Task: estimate the BEEF-vdW result for Ga₄Se₃S (Cm, #8).
Answer: computed lowest direct bandgap 1.092 eV

Task: estimate the DD-r2SCANH result for magnesium metavanadate (C2/m, #12) (at p = 8 GPa).
Answer: computed lowest direct bandgap 4.237 eV

Q: What does DFT-HSE06 give for Be₂Mg₂SeTe₃ (P4̄m2, #115)?
A: The computed lowest direct bandgap is 2.767 eV.

Task: estimate the DFT-PBEsol result for K₂NaLiZn₂O₄ (Cm, #8) (using the Rb₂NaLiZn₂O₄ cell parameters).
Answer: computed lowest direct bandgap 1.470 eV

Task: estimate the MVS result for CaSr₃S₄ (P4/mmm, #123) (-1.5% isotropic strain within the (100) plane).
Answer: computed lowest direct bandgap 3.002 eV

Q: What does DFT-HSE06 give for Mg4VPAs6 (Cm)?
A: The computed lowest direct bandgap is 0.716 eV.

Q: What does GW (G0W0@r2SCAN) give for GaAl2N3 (Immm) (-1.5% biaxial strain in the (010) plane)?
A: The computed lowest direct bandgap is 4.908 eV.
In experiments on GaAl2N3 (alloy, P63mc), the band gap is 4.87 eV (film, optical transmittance and reflectance).

Task: estimate the DFT-HSE06 result for InAl₃N₄ (R3m, #160) (+1.2% isotropic strain within the (0001) plane).
Answer: computed lowest direct bandgap 2.519 eV